Simulation summary

Calculations on Si2CGe [R3m] with PET-OMAD-S (machine-learned potential) yield a formation enthalpy of 0.29 eV per atom. With GGA-PBEsol, we obtain for Si3C [Imm2] an electronic DOS in a window of about ±0.4 eV centered on the Fermi energy of 0.152 states/eV per atom. Calculations on gallium(III) selenide (Ga2Se3) [R-3c] with AM05 yield a DOS(E_F) of 0.016 states/eV per atom. With PBE+D3, we obtain for rock-salt ZnO [Fm-3m] a calculated minimum direct band gap of 1.959 eV. When ZnO (P63mc) is measured, the band gap is 3.2 eV (300 K). Calculations on the (11-20) facet of Si3Ge2Sn [P3m1] (8.1 Å thick hydrogen-passivated film) with GGA-PBEsol yield a calculated electronic band gap of 1.13 eV. With GGA-PBE, we obtain for potassium lutetium tetrafluoride (KLuF4) [R-3m] (remark: doubtful) a m_h* (harmonic average over directions) of 5.567 m_e. Calculations on lithium bismuthide (Li3Bi) [P63/mmc] with PET-MAD-S 1.6 (machine-learned potential) yield an atomic volume of 20.9 A^3/atom. With r²SCAN+D3(BJ)-ATM, we obtain for the (001) facet of Zn3Mg4O7 [C2/m] (13.4 Å thick film) a surface formation energy of 1.69 J/m^2. Calculations on the (110) facet of zincblende Si0.5Ge0.5 (9.9 Å thick hydrogen-passivated film) with GGA-PBE yield a conduction band minimum below the vacuum level of 3.44 eV. Calculations on S_i[0] in SnZrS3Se [P3m1] (24-atom supercell, elemental reference states) with optB88-vdW (remark: doubtful: it includes the strain energy of another functional's geometry) yield a formation enthalpy of 1.05 eV. With MACE-MPA-0 (machine-learned potential), we obtain for yttrium niobate (YNbO4) [P2/c] an atomic volume of 12.7 A^3/atom. As measured, YNbO4 (C2/c) has a volume of 12.22 Å³/atom (diffraction). With SevenNet-0 (machine-learned potential), we obtain for the (11-20) facet of TiBi2MgO6 [R-3] (11.3 Å thick film) a surface formation energy of 0.70 J/m^2. With r²SCAN, we obtain for Ta2TiC3 [I4/mmm] an electronic DOS in a window of about ±0.4 eV centered on the Fermi energy of 0.290 states/eV per atom. With PET-MAD-S 1.6 (machine-learned potential), we obtain for V_Si[0] (site 5 of 5) in SnSi5 [P-3m1] (36-atom supercell, Si-rich conditions) a formation enthalpy of 1.26 eV. Calculations on Al substituting for Si in La3Si2 [P4/mbm] (1 in 12) with GGA-PBEsol yield an electronic DOS in a window of about ±0.4 eV centered on the Fermi energy of 1.018 states/eV per atom. With GGA-PBE, we obtain for V_O[0] (next to 1 Si and 2 Ti) in titanium orthosilicate (TiSiO4) [Pnc2] (24-atom supercell, elemental reference states) a formation enthalpy of 5.46 eV. Calculations on the (001) facet of MoSi [P213] (9.7 Å thick film) with GGA-PBEsol yield a mean nearest-neighbour distance of 2.486 Å, a height difference between the highest and lowest nuclei in the film of 7.966 Å and a minimum interatomic distance of 2.434 Å. With r²SCAN, we obtain for Au_Cu in Cu2SrAs2 [I4/mmm] (1 out of 10) an electronic DOS in a window of about ±0.4 eV centered on the Fermi energy of 0.326 states/eV per atom. With GGA-PBE, we obtain for InN [F-43m] an atomic volume of 16.1 A^3/atom. In experiments on InN (P63mc), the volume is 15.39 Å³/atom (diffraction). Calculations on N_C (4-fold site) in rhombohedral aluminum carbide (-1.5% (0001) epitaxial strain, dopant fraction 1/12) with r²SCAN (remark: doubtful) yield a total magnetic moment per cell of 0.125 μB and a max. atomic spin moment m_s of 0.006 μB. With GGA-PBE, we obtain for ordered Ga0.2Al0.8P0.8As0.2 [Cm] a m_h* (harmonic average over directions) of 0.300 m_e, a polycrystalline shear modulus in the Voigt-Reuss-Hill approximation of 46.21 GPa, an E_VRH of 115.9 GPa, a Hill-averaged Poisson ratio of 0.254 and a Vickers hardness (empirical model) of 6.978 GPa. Calculations on cadmium chloride (CdCl2) [R-3m] with HSE06@PBE yield a calculated electronic band gap of 4.77 eV. Experimentally, CdCl2 (R-3m) has a band gap of 6.4 eV (single crystal, near-normal-incidence reflectance). Calculations on Co3FeMn2P3 [Amm2] with PET-OMat-S (machine-learned potential) yield a bulk elastic modulus of 191 GPa. With SevenNet-0 (machine-learned potential), we obtain for V_F[0] in a sheet of cadmium fluoride (CdF2) (36-atom supercell, F-rich conditions) a formation enthalpy of 3.83 eV.